At the mBEEF level, Pt2Mo-type VNi2 (space group Immm) shows a mean atomic volume of 11.0 A^3/atom. Measurements on VNi2 (Immm) find a volume of 11.57 Å³/atom (diffraction). According to PET-MAD-S 1.6 (machine-learned potential), AlB2-type tungsten diboride has a mean atomic volume of 8.7 A^3/atom. In experiments on it, the volume is 8.03 Å³/atom (diffraction). According to PET-OMAD-S (machine-learned potential), Ta2NbMo3 (space group #166) has a mean atomic volume of 17.0 A^3/atom. According to r2SCAN meta-GGA, ScInAl2Sb4 (space group #156) (superlattice period 2 + 2) has a mean atomic volume of 29.1 A^3/atom.